GW (G₀W₀@PBE) run on silicon(IV) oxide (SiO₂) (space group C222₁, orthorhombic), under uniaxial strain of +2% in the [001] direction finished: calculated VBM–CBM gap = 8.7 eV; vs experimental value: unstrained SiO2 (amorphous): band gap 9.3 eV (photoconductivity)
GLLB-SC run on In2 N3 Y1 (space group C2/c, monoclinic), (001) plane strained biaxially by -4.5% finished: calculated VBM–CBM gap = 2.2 eV
r2SCAN run on zirconium(IV) oxide (ZrO₂) (space group Pca2₁, orthorhombic), (001) plane strained biaxially by -0.5% finished: calculated VBM–CBM gap = 4.4 eV; vs experimental value: unstrained ZrO2 (P21/c): band gap 5.5 eV
PBE run on aluminum orthoniobate (AlNbO₄) (space group P4̄m2, tetragonal), lattice fixed to that of ScNbO₄ finished: calculated VBM–CBM gap = 1.8 eV
PBE0 run on Pt1 Se4 Zr1 (space group P2/m, monoclinic), under an applied pressure of 1.5 GPa finished: calculated VBM–CBM gap = 0.0 eV
PBEsol run on S1 Te1 Zn2 (space group P4̄m2, tetragonal), (001) plane strained biaxially by -2% finished: calculated VBM–CBM gap = 0.8 eV; vs experimental value: unstrained ZnS0.5Te0.5 (alloy): band gap 2.36 eV
PBEsol run on Tl2ClBr (space group Amm2) finished: calculated VBM–CBM gap = 1.9 eV
HSE06@PBE run on Ge1 In2 O7 Si1 (space group Cm, monoclinic), (100) plane strained biaxially by +1.5% finished: calculated VBM–CBM gap = 3.8 eV
revPBE run on SnZnO2 (space group P-6m2) finished: calculated VBM–CBM gap = 0.0 eV
PBE run on TaRu (space group P4/mmm), -2% biaxial strain in the (001) plane finished: calculated VBM–CBM gap = 0.0 eV
PBEsol run on Hf5 N6 Sn1 (space group C2/m, monoclinic), (010) plane strained biaxially by -2.4% finished: calculated VBM–CBM gap = 0.0 eV
GW (G₀W₀@PBE) run on Hf3 O8 Zr1 (space group P4̄3m, cubic) finished: calculated VBM–CBM gap = 5.7 eV
PBE+D4 run on copper indium ditelluride (CuInTe₂) (space group I4̄2d, tetragonal), (110) plane strained biaxially by +0.75% finished: calculated VBM–CBM gap = 0.0 eV; vs experimental value: unstrained CuInTe2 (chalcopyrite, I-42d): band gap 0.96 eV (300 K)
optB88-vdW run on Al2 Cu1 Ir1 (space group P6₃mc, hexagonal) finished: calculated VBM–CBM gap = 0.0 eV
PBE+U run on VWO5 (space group Pmc21) finished: calculated VBM–CBM gap = 0.0 eV
PBE+SOC run on cubic caesium lead fluoride finished: calculated VBM–CBM gap = 1.6 eV
HSE06 run on ScSbSe2Te (space group P2/m) finished: calculated VBM–CBM gap = 0.7 eV
PBEsol run on Ca3 Cu2 Fe1 O6 (space group P4/mmm, tetragonal), (001) plane strained biaxially by +1.5% finished: calculated VBM–CBM gap = 0.0 eV
PBE run on C2 Hf3 N5 Zr4 (space group I4mm, tetragonal) finished: calculated VBM–CBM gap = 0.0 eV
r2SCAN run on Nb2CN (space group P4/nmm), +4.5% uniaxial strain along [001] finished: calculated VBM–CBM gap = 0.0 eV
PBE+D3(BJ) run on 2H-CuGaO2 (space group P63/mmc) finished: calculated VBM–CBM gap = 0.9 eV; vs experimental value: CuGaO2 (phase not stated): optical gap 3.6 eV (direct absorption edge, at F and L points)
rev-vdW-DF2 run on Zr3Ta3Ga4 (space group Amm2) finished: calculated VBM–CBM gap = 0.0 eV
revPBE run on NiAs (space group Cmc21) (remark: doubtful) finished: calculated VBM–CBM gap = 0.0 eV; vs experimental value: NiAs (niccolite, P63/mmc): band gap 0 eV (metallic, no gap)
LDA run on S3 Se1 Sn1 Zr1 (space group P3m1, trigonal) finished: calculated VBM–CBM gap = 0.3 eV